First-principles data

BeMn3Te4 (space group P-4m2), +0.75% uniaxial strain along [110] by SevenNet-l3i5 (machine-learned potential) → strain energy per atom 0.149 meV atom⁻¹, uniaxial stress σ (positive in tension) 0.208 GPa
Pd3Ni3Ag2AuSn6 (space group R3), -1% equibiaxial strain in (10-10) by r2SCAN → unit cell dimension c 16.32 Å, density 10.02 g cm⁻³, ⟨dNN⟩ 2.631 Å, shortest Ag–neighbor distance in the first coordination shell 2.698 Å, longest center-to-vertex distance in the Ag coordination polyhedron 2.999 Å, strain perpendicular to the (10-10) plane 1.012 %
K5AgO2Se (space group P4/mmm), uniaxial [001] strain of +2% by r2SCAN → volume 28.6 Å3/atom
Co2Ag2Cu3 (space group R3m), at 9 GPa by TM → magnetic moment 0.48 μB/atom
Cd3Hg5O8 (space group P1), at 6 GPa by r2SCAN+D3(BJ) → effective mass of electrons 2.01 m_e
elemental silver (Ag) (space group Fm-3m), -0.75% equibiaxial strain in (111) by LDA (remark: doubtful: the k-mesh, or the interpolation on it, may be too coarse) → volume 16.2 Å3/atom; vs experiment: unstrained Ag (Fm-3m): volume 17.05 Å³/atom (293 K, diffraction)
Ga4BN2As3 (space group R3m), constrained to the Ga4BN2P3 lattice by r2SCAN → calculated energy band gap 0.00 eV
Mo3Pt2Cu3 (space group R32) by r2SCAN → c33 359.7 GPa, c44 52.27 GPa, Poisson's ratio (Hill) 0.339, polycrystalline longitudinal sound velocity 4.894 km/s, shear sound speed (polycrystalline) 2.417 km/s, elastic-constant Debye temperature TD 331.6 K
intermetallic MnPd7 (space group I4/mmm) by mBEEF (remark: doubtful) → electronic density of states near the Fermi level (within about 0.4 eV) 1.076 states/eV per atom
intermetallic Rh4AgCu (space group Amm2) by PBEsol (remark: without LO-TO splitting) → top zone-centre optical mode 237 cm-1
intermetallic Ni3PdPt4Ga4 (space group Cm) by SevenNet-l3i5 (machine-learned potential) (remark: without LO-TO splitting) → top zone-centre optical mode 245 cm-1
bismuth selenide (Bi3Se4) (space group R-3m), under an applied pressure of 2 GPa by MS-B86bl → electronic density of states near the Fermi level (within about 0.2 eV) 0.387 states/eV per atom
In2TiN3 (space group Cmmm) by HSE06 → volume 11.7 Å3/atom
GaBP2 (space group R3m) by vdW-DF-C09 → hole conductivity effective mass (directional harmonic mean) 0.274 m_e
intermetallic Zr2ScCo3 (space group Immm) by MACE-MPA-0 (machine-learned potential) → volume 16.0 Å3/atom
intermetallic Pt2Cu3Ga2 (space group R3m) by r2SCAN → electronic density of states near the Fermi level (within about 0.2 eV) 0.377 states/eV per atom
CmS2 (space group P21/m) by MS1 → highest spin moment of any atom 6.741 μB
FeB-type manganese monoboride (space group Pnma) by PBEsol → magnetic moment 0.88 μB/atom; vs experiment: saturation moment per atom 0.97 μB (0 K)
intermetallic TiCu3 (space group Pm-3m) by r2SCAN+rVV10 → magnetic moment 0.43 μB/atom
ZrPtAu7 (space group Imm2) by EAM (force field) → lowest zone-center optical phonon frequency (negative if imaginary) 53.34 cm-1
Mg5Se4Te (space group I4/m) by r2SCAN → volume 21.6 Å3/atom
Ge3S4Te2 (space group P3m1), +0.5% biaxial strain in the (0001) plane by r2SCAN+D3(BJ) → volume 22.4 Å3/atom
C10H6F6N2O2 (space group P-1) by evGW0@PBEsol → calculated smallest valence-to-conduction band gap at the same k-point 5.763 eV
CaSiOSe2 (space group P212121) by PBEsol → elastic-constant Debye temperature TD 295.2 K